Computed values

When monoclinic PbPt2I6 (C2/m) is calculated with r2SCAN+rVV10, the volume is 38.5 Å³/atom. We ran r2SCAN meta-GGA on hexagonal Ba6N3Te (P63/m) and found that its volume is 34.9 Å³/atom. We ran r2SCAN meta-GGA on MnCrF5 (C2/c) and found that its volume is 12.8 Å³/atom. Experimentally, it has a volume of 13.26 Å³/atom (diffraction). We ran r2SCAN+U on CrOCl2 (Immm) and found that its volume is 18.7 Å³/atom. When triclinic LiCaC2N (P1) is calculated with DFT (PBEsol), the volume is 12.1 Å³/atom. When BeFeF5 (C2/c) is calculated with r2SCAN+U, the volume is 12.0 Å³/atom. We ran r2SCAN meta-GGA on trigonal Na2BaW2O8 (P-3) and found that its volume is 20.5 Å³/atom. When cubic CsCl4 (Pm-3m) is calculated with r2SCAN meta-GGA, the volume is 28.5 Å³/atom.